Calculated properties

Within r2SCAN, Al15Ca2Ba2 (No. 166) is found to have an atomic volume of 21.0 A^3/atom.
double perovskite NbAlSr2O6 was studied in r2SCAN, where its atomic volume equals 11.8 A^3/atom.
Within r2SCAN, Ga2Ca3Ge3 (No. 62) is found to have an atomic volume of 22.5 A^3/atom.
Within PBEsol, V5SiC2 (No. 140) is found to have an atomic volume of 10.4 A^3/atom.
AlIn3Ag3 (No. 148) was studied in r2SCAN, where its atomic volume equals 21.8 A^3/atom.
CaCr2O4 (Pnma) was studied in r2SCAN, where its atomic volume equals 10.2 A^3/atom. Experiment gives it a volume of 10.23 Å³/atom (diffraction).
Within r2SCAN, K6OI4 (No. 167) is found to have an atomic volume of 38.6 A^3/atom.
Within r2SCAN, cubic SrVO3 (Pm-3m) is found to have an atomic volume of 11.3 A^3/atom. Experiment gives SrVO3 (Pm-3m) a volume of 11.35 Å³/atom (diffraction).
Cs2PtC2H2 (No. 12) was studied in r2SCAN, where its atomic volume equals 21.9 A^3/atom.
Nb2Sn3Ni3Li4O16 (No. 8) was studied in r2SCAN+U, where its atomic volume equals 11.0 A^3/atom.
DySbTe3 (No. 160) was studied in HSE06+D3, where its atomic volume equals 30.9 A^3/atom.
Within r2SCAN, ZnTi4C3 (No. 194) is found to have an atomic volume of 12.0 A^3/atom.
Within r2SCAN+rVV10, AlBiO3 (No. 54) is found to have an atomic volume of 13.2 A^3/atom.
Within r2SCAN, Rh2GaAl (Fm-3m) is found to have an atomic volume of 13.3 A^3/atom.
chalcopyrite BeSiAs2 (No. 122) was studied in HSE06, where its atomic volume equals 18.9 A^3/atom.
GdNi2P2 (I4/mmm) was studied in r2SCAN, where its atomic volume equals 14.1 A^3/atom.
Ni5Y2Si3 (No. 72) was studied in r2SCAN, where its atomic volume equals 14.6 A^3/atom.
α-Hf2O(PO4)2 (C2/m) was studied in r2SCAN, where its atomic volume equals 13.1 A^3/atom.
Within r2SCAN, InNiY2Ge5 (No. 38) is found to have an atomic volume of 20.1 A^3/atom.
Within r2SCAN, Rh3Cr (No. 221) is found to have an atomic volume of 13.6 A^3/atom.
Within r2SCAN+rVV10, ordered Hg0.625Cd0.375 (No. 12) is found to have an atomic volume of 23.1 A^3/atom.
Ga8Cd15Ag8GeS32 (No. 1) was studied in r2SCANh, where its atomic volume equals 23.5 A^3/atom.
Within r2SCAN, Tl2MgTe2 (Ibam) is found to have an atomic volume of 35.5 A^3/atom.
Lu2Ba3O6 (No. 139) was studied in HSE06, where its atomic volume equals 18.0 A^3/atom.
Within r2SCAN, Hf4UN6 (No. 63) is found to have an atomic volume of 12.4 A^3/atom.
InPd5Se2 (No. 139) was studied in rev-vdW-DF2, where its atomic volume equals 18.3 A^3/atom.
Within r2SCAN+rVV10, Y2P4O13 (No. 20) is found to have an atomic volume of 13.6 A^3/atom. In experiments on it, the volume is 13.56 Å³/atom (diffraction).
K2Ge2O5 (No. 9) was studied in r2SCAN+rVV10, where its atomic volume equals 16.3 A^3/atom.
A15 SnNb3 was studied in r2SCAN+rVV10, where its atomic volume equals 18.5 A^3/atom. In experiments on SnNb3 (Pm-3n), the volume is 18.33 Å³/atom (diffraction).
Zn3Sb2 (No. 12) was studied in r2SCAN+rVV10, where its atomic volume equals 24.7 A^3/atom.
LaSi3N5 (No. 19) was studied in r2SCAN+rVV10, where its atomic volume equals 11.8 A^3/atom.
GaSc2Te (No. 194) was studied in r2SCAN, where its atomic volume equals 23.2 A^3/atom.